Calculations on Cs2ScGaF6 in Pm, No. 6 with DFT (r2SCAN) yield an E_f of -3.26 eV per atom.

Calculations on Sr2Ni2O5 in Ima2, No. 46 with DFT (r2SCAN) (remark: the magnetic order is undecided) yield a maximum local moment m_max of 1.62 Bohr magnetons, a μ_0M of 0.15 T, an abs(P(E_F)) of 33 % and an energy change from FM to the most stable non-FM ordering of -104 meV per magnetic atom.

With DFT (r2SCAN), we obtain for Zr3Ni in Pm-3n, No. 223 a calculated bandgap of 0.00 eV.

Calculations on MgZrF6 in P-31c, No. 163 with r2SCAN0 yield a calculated direct gap E_g^dir of 10.64 eV, a mass density of 3.57 g cm⁻³ and an energy relative to the most stable decomposition products of 19 meV atom⁻¹.

With r2SCAN+U, we obtain for CoThI4Br2 in C2/m, No. 12 a mass density of 4.52 g cm⁻³ and an energy relative to the most stable decomposition products of 39 meV atom⁻¹.

Calculations on PtAc6I10 in P-1, No. 2 with hybrid DFT (HSE06) yield a calculated bandgap of 0.64 eV.

Calculations on CoVAs2O6 in P4122 with r2SCAN+U yield a mass density of 3.52 g cm⁻³ and an energy relative to the most stable decomposition products of 87 meV atom⁻¹.

With DFT-PBE, we obtain for Sc4GaTe2 in I4/mcm an E_f of -0.80 eV per atom.

Calculations on Ta4ReSb4 in I4/m with DFT (r2SCAN) yield an average volume per atom of 21.6 Å³ per atom.

Calculations on Cs3AgTe in P3m1, No. 156 with r2SCAN+rVV10 yield a mass density of 3.98 g cm⁻³, an energy relative to the most stable decomposition products of 113 meV atom⁻¹ and a cohesive energy of the solid of 2.24 eV per atom.

With DFT (r2SCAN), we obtain for PN2H in P1 a mass density of 1.78 g cm⁻³ and a cohesive energy of the solid of 4.23 eV per atom.

With r2SCAN+U, we obtain for K2Fe(CO3)2 in C2/m, No. 12 a total magnetic moment per atom of 0.00 μB per atom.

Calculations on Ga3Al in Cm with DFT (r2SCAN) yield an E_f of 0.03 eV per atom.

With DFT-PBE, we obtain for Mn3CrF10 in P-1 an average volume per atom of 13.7 Å³ per atom.

Experiment gives LaAuGe (P63mc) a volume of 23.45 Å³/atom (diffraction). With DFT (r2SCAN), we obtain for LaAuGe in P-6m2, No. 187 an average volume per atom of 24.1 Å³ per atom.

With DFT-PBE, we obtain for GdSn3N5 in Cmcm, No. 63 an E_f of -0.08 eV per atom.

Calculations on Ca2SiS4 in Fd-3m, No. 227 with hybrid DFT (HSE06) yield a calculated bandgap of 1.74 eV.

In experiments on BeSiN2 (wurtzite, P63mc), the density is 3.24 g/cm³ (X-ray density). Calculations on chalcopyrite BeSiN2 with DFT-PBE yield a mass density of 3.19 g cm⁻³, an energy relative to the most stable decomposition products of 1 meV atom⁻¹ and a cohesive energy of the solid of 5.91 eV per atom.

With HSEsol, we obtain for AgCuIn2Te4 in I-4, No. 82 an average volume per atom of 31.1 Å³ per atom.

Measurements on Li3As (P63/mmc) find a formation enthalpy of -340 kJ/mol. Calculations on Li3As in P6_3/mmc, No. 194 with r2SCANh yield an E_f of -0.84 eV per atom.

With r2SCAN+rVV10 with independent particles and G0W0's gap, at long wavelengths, we obtain for LiInP2Se6 in P-31c, No. 163 (gap: G0W0, wavelength: 475, thickness: 500) an independent-particle refractive index in the long-wavelength limit of 2.64 and an IPA birefringence Δn(0) in the static limit of 0.324.

With DFT (r2SCAN), we obtain for YGa3Al4O12 in Pmmn, No. 59 (no spin) a mass density of 5.38 g cm⁻³ and a cohesive energy of the solid of 5.90 eV per atom.

With DFT (r2SCAN), we obtain for MnIr2B3 in P-62m a total magnetic moment per atom of 0.15 μB per atom.

Calculations on OsSbSe in P2_1/c, No. 14 with a Pourbaix diagram (r2SCAN+rVV10, with tabulated energies of ions and oxides) yield a maximum fraction of atoms other than O and H dissolved or released as gas at pH 7 between −0.7 and 0.7 V of 67 %, a volume ratio of oxygen-containing solid products to the parent phase at its least stable potential between −0.7 and 0.7 V at pH 7 of 0.5 and a max. ΔG_pbx (pH 7, −0.7 to 0.7 V) of 0.68 eV per atom.